formula & space group & case & theory & remark & result & lab value \\
\hline
RbLiO & Pnma & - & rev-vdW-DF2 & with a line 67% as strong at 313 cm⁻¹ & position of the strongest Raman peak 510.5 cm-1 & - \\
tetragonal In$_2$SbP & I$\bar{4}$2d, No. 122 & - & r2SCAN+rVV10 & - & volume 29.7 Å³/atom & - \\
cubic Bi & Im$\bar{3}$m, No. 229 & - & r2SCAN+rVV10, from the optical spectrum & - & Drude plasma frequency 10.57 eV & - \\
trigonal GaGeO$_3$ & P$\bar{3}$1m, No. 162 & - & evGW0 from r2SCAN & - & minimum direct band gap (evGW0) 5.02 eV & - \\
ilmenite-type MnGeO$_3$ (0001) surface & - & - & r²SCAN & - & ionization energy 4.09 eV & - \\
Ag2ZnGeTe4 & I-4 & (213) surface & r²SCAN & may be polar & specific surface energy 0.37 J/m2 & - \\
Mg2Co5B4 & Fmmm & - & r²SCAN & - & density 5.74 g/cc; energy relative to the most stable decomposition products 33 meV per atom; E$_{coh}$ per atom 4.90 eV/atom; total density of states (TDOS) at E$_F$ 0.23 per eV per atom & - \\
monoclinic AlCa$_2$SrN$_3$ (10$\bar{2}$) surface & P2$_1$/c, No. 14 & - & r²SCAN & - & specific surface energy 1.18 J/m2 & - \\
D019 InTi$_3$ & - & - & r²SCAN & - & K$_0$ 116 GPa & - \\
Ni3(AsO4)2 & Cmce & temperature: 300, grain: 50 & GGA-PBEsol & without scattering by spins & lattice thermal conductivity along the most conductive direction at 300 K from the Boltzmann transport equation with PBEsol 15.59 W/m-K; directionally averaged isotopically pure lattice thermal conductivity κ$_{lat}$ at 300 K from the Boltzmann transport equation with the PBEsol functional 13.93 W/m-K; a-axis lattice thermal conductivity at 300 K (BTE, PBEsol) 14.25 W/m-K; lattice thermal conductivity along the b axis at 300 K from the Boltzmann transport equation with PBEsol 11.62 W/m-K; κ$_L$ along the c axis at 300 K from the phonon BTE with PBEsol 15.59 W/m-K & - \\
cubic V$_2$HfO$_7$ & Pa$\bar{3}$, No. 205 & - & r²SCAN & - & modulus of rigidity (G) 34 GPa; Young's modulus of elasticity 89 GPa & V2HfO7 (Pa-3): Young's modulus 73 GPa (film, nanoindentation) \\
Ag2HgSiSe4 & Pmn21 & - & r2SCANh & - & computed band gap 1.00 eV & - \\
orthorhombic GaSbSe$_3$ & Pnma, No. 62 & - & a calculation of effective masses (r2SCAN on HSE06+D3's structure, without spin-orbit coupling) & - & m*$_e$ along the lightest axis 0.47 m_e; heaviest principal electron mass 1.22 m_e; electron DOS mass 0.60 m_e; vertical energy gap from the conduction band edge to the next band up 0.75 eV; minimum interband spacing to the next-higher band over near-edge electron states 0.39 eV; magnitude of the exchange splitting of the conduction band edge 0.00 eV & - \\
tetragonal FeCd$_6$O$_8$ & I4/mmm, No. 139 & - & r²SCAN & - & formation energy from the elements -1.26 eV/atom & - \\
monoclinic La$_2$GeTe$_4$ & C2/m, No. 12 & - & r2SCAN+rVV10 & - & formation energy from the elements -1.21 eV/atom & - \\
O3-NaScO2 & R-3m & - & G₀W₀@r2SCAN, before the exciton & - & computed E$_g$ (G0W0, no excitonic correction) 6.91 eV & - \\
monoclinic FeCaBaN$_2$ & C2/m, No. 12 & - & r²SCAN & without scattering by spins & κ$_{ph}$,a (300 K, r2SCAN BTE) 7.49 W/m-K; phonon thermal conductivity along b at 300 K from r²SCAN Boltzmann transport calculations 6.32 W/m-K; lattice thermal conductivity κ$_L$ in the c direction at 300 K from the phonon BTE with the r2SCAN functional 5.67 W/m-K; r2SCAN-BTE orientationally averaged lattice thermal conductivity at 300 K in the isotopically pure limit 6.24 W/m-K; r2SCAN Boltzmann-transport lattice thermal conductivity κ$_l$ along the best-conducting direction at 300 K 7.52 W/m-K & - \\
trigonal Ge$_5$As$_2$Te$_8$ & P$\bar{3}$m1, No. 164 & - & r2SCAN+rVV10 & - & density 6.33 g/cc; energy relative to the most stable decomposition products 37 meV per atom; E$_{coh}$ per atom 3.11 eV/atom; total density of states (TDOS) at E$_F$ 0.00 per eV per atom & density 6.2 g/cm³ (trigonal, direct measurement) \\
tetragonal LiOH & P4/nmm, No. 129 & - & HSE06+D3 & - & formation energy from the elements -1.66 eV/atom & formation enthalpy -1.683 eV/atom (tetragonal, 298 K) \\
tetragonal LaI$_2$ & I4/mmm, No. 139 & - & Eliashberg theory (on r2SCAN's linear response, with PBEsol's spin-orbit correction) & - & product λ⟨ω²⟩ of EPC constant and mean square phonon frequency 21.7 meV²; logarithmic moment ω$_{log}$ of the Eliashberg spectral function at the r2SCAN level, after any spin-orbit correction 9.6 meV & - \\
orthorhombic SnIn$_3$RhBa & Pmma, No. 51 & - & Eliashberg theory (on r2SCAN's linear response, with PBEsol's spin-orbit correction) & - & electronic heat capacity coefficient calculated with r2SCAN, after any correction for spin-orbit interaction 5.83 mJ/(mol K²); superconducting transition temperature from anisotropic Eliashberg theory in r2SCAN, including any correction for spin-orbit coupling 0.0 K; electron-phonon mass enhancement parameter λ at the r2SCAN level, after any spin-orbit coupling correction 0.32; T$_c$ (iso. Eliashberg, r2SCAN, incl. any SOC correction) 0.0 K; product λ⟨ω²⟩ of EPC constant and mean square phonon frequency 41.8 meV²; logarithmic moment ω$_{log}$ of the Eliashberg spectral function at the r2SCAN level, after any spin-orbit correction 8.9 meV & - \\
tetragonal InIrSc$_2$ & P4/mmm, No. 123 & - & r²SCAN & - & room-temperature resistivity 27.8 μΩ cm & - \\
rhombohedral As$_2$Te$_2$Se & R$\bar{3}$m, No. 166 & - & an optimally tuned hybrid (PBE-based) & - & short-range HFX fraction α$_{SR}$ (tuned) 16.1 %; Wannier function spread (tuning orbital) 5.05 Å² & - \\
tetragonal BiPr$_2$N & P4/nmm, No. 129 & - & r²SCAN & - & modulus of rigidity (G) 24 GPa; Young's modulus of elasticity 64 GPa & - \\
cubic V$_3$Si & - & - & GGA-PBEsol & - & formation energy from the elements -0.51 eV/atom & formation enthalpy -36.9 kcal/mol (298 K) \\
CdSiP$_2$ chalcopyrite & - & - & PBEsol, with the gap widened to HSE06's & - & electronic part of the relative permittivity after widening the bandgap to that of HSE06 9.5; static dielectric constant ε$_0$ with a scissor correction to the HSE06 gap 12.0 & - \\
cubic In$_5$ZnO$_8$ & F$\bar{4}$3m, No. 216 & - & r²SCAN & - & volume 13.5 Å³/atom & - \\
SrFe(PO4)F2 & P21/c & - & r2SCAN+U & - & mean sound velocity (Debye average) 3.56 km/s; max. P-wave velocity V$_P$ over all directions 7.08 km/s; lowest elastic wave velocity along any direction 2.50 km/s; polycrystalline acoustic impedance 25.2 MRayl; Cahill's glass limit of the phonon thermal conductivity at 300 K 1.11 W/m-K & - \\
CrSBr & F-43m & - & r²SCAN & - & largest atomic magnetic moment 2.82 μ_B; saturation magnetic polarisation J$_s$ 0.52 T; min(E$_{non}$-FM) − E$_{FM}$ 2 meV per magnetic atom & CrSBr (orthorhombic FeOCl-type, Pmmn): ordered moment 3.09 μB (for Cr, 1.8 K, neutron powder diffraction); CrSBr (orthorhombic layered van der Waals, Pmmn): saturation moment per atom 0.9167 μB (single crystal, in a saturating field, magnetization) \\
orthorhombic AlTiGe & Cmcm, No. 63 & - & r²SCAN & - & total magnetic moment per atom 0.00 μB per atom & - \\
monoclinic Sn$_2$Mg$_2$AsP$_3$ & C2, No. 5 & - & r2SCANh & - & computed minimum direct energy gap 2.06 eV; computed E$_g$^SOC 2.04 eV; density 3.70 g/cc; energy relative to the most stable decomposition products 2 meV per atom & - \\
cubic Ga$_3$RuGd & Pm$\bar{3}$m, No. 221 & - & r2SCAN+rVV10 & - & formation energy from the elements -0.62 eV/atom & - \\